DFT results

Crystal  Symmetry  Case  Functional  Remark  Result  experiment
MgRu2Ge2  I4/mmm  -  MACE-MPA-0 (machine-learned potential)  -  formation energy -0.2 eV atom⁻¹  -
SrSbBiO6  P312  -  SevenNet-0 (machine-learned potential)  -  lowest optical phonon frequency at Γ (imaginary shown as negative) 97.41 cm⁻¹  -
Sc3CoIrSn  I4/mmm  -  SevenNet-0 (machine-learned potential)  -  bulk modulus K 108 GPa  -
Tl2Se  P-3m1  -  PET-OMat-S (machine-learned potential)  -  average volume per atom 36 A^3/atom  -
ordered In0.2Al0.8N  I-4  -  DFT-LDA  -  average volume per atom 11 A^3/atom  -
LiCu2VSe3S  Cm  -  DFT (PBEsol)  doubtful  effective mass of electrons 2.49 mₑ  -
Ca2LuWO6  C2/m  -  HSE06 hybrid DFT  -  formation energy -2.8 eV atom⁻¹  -
half-Heusler TiCoAs  F-43m  under an applied pressure of 4 GPa  PET-OMat-S+D3(BJ) (machine-learned potential)  -  average volume per atom 14 A^3/atom  -
Mg3YAu4  P4/mmm  -  MS2  doubtful: it includes the strain energy of another functional's geometry  formation energy -0.6 eV atom⁻¹  -
CaCu2SiAs  I4mm  -  HSE06 hybrid DFT  without LO-TO splitting  highest Γ-point phonon frequency 380 cm⁻¹  -
ordered InAs0.75Sb0.25  Pmm2  -  r2SCAN meta-GGA  without LO-TO splitting  highest Γ-point phonon frequency 217 cm⁻¹  -
β-NaFeO2-type magnesium silicon nitride  -  +2.25% equibiaxial strain in (100)  r2SCAN+D4  without LO-TO splitting  highest Γ-point phonon frequency 937 cm⁻¹  unstrained MgSiN2 (wurtzite-derived orthorhombic, Pna21): highest zone-centre phonon = 1026 cm⁻¹ (powder, Raman)
Al2InBNP3  Cm  -  r2SCAN meta-GGA  -  theoretical VBM–CBM gap 0.3 eV  -
CaRhO6I  P312  -  DFT (PBEsol)  -  effective mass of electrons 1.09 mₑ  -
zirconium germanate (ZrGeO4)  Cmmm  -  DFT (PBEsol)  -  shear sound speed (polycrystalline) 4.353 km s⁻¹; Θ_D (elastic) 647.3 K  -
V5Ge  Cmmm  -  r2SCAN meta-GGA  -  resistivity ρ at 300 K 49 uOhm cm  -